MgCoSn<sub>2</sub>H<sub>6</sub> [Amm2]; PBEsol; computed band gap 0.00 eV
Cs<sub>2</sub>Te (cesium telluride) [P6<sub>3</sub>/mmc]; HSE06@PBE; computed band gap 2.81 eV [expt.: Cs2Te (Pnma): band gap 3.2 eV (p-type)]
InGaNAs [P3m1], +1% biaxial strain in the (0001) plane; PBEsol; computed band gap 0.00 eV
SnSi2C3 [Imm2]; PBE0; computed band gap 2.58 eV
Zn2SSe [P-4m2], +1.2% uniaxial strain along [001]; LDA; computed band gap 1.49 eV
wurtz-stannite Li<sub>2</sub>CdSnS<sub>4</sub>, (001) biaxial strain, ε = +1.2%; PBE0@PBE; computed band gap 3.64 eV [expt.: unstrained Li2CdSnS4 (Pmn21): band gap 3.26 eV (powder, diffuse reflectance)]
ordered Si<sub>0.5</sub>Ge<sub>0.25</sub>Sn<sub>0.25</sub> [P3m1], [11-20] axis strained by +3%, remaining dimensions unchanged; PBE; computed band gap 0.00 eV
LiH [Fm-3m], -3.6% biaxial strain in the (111) plane; GW (G₀W₀@PBE); computed band gap 4.76 eV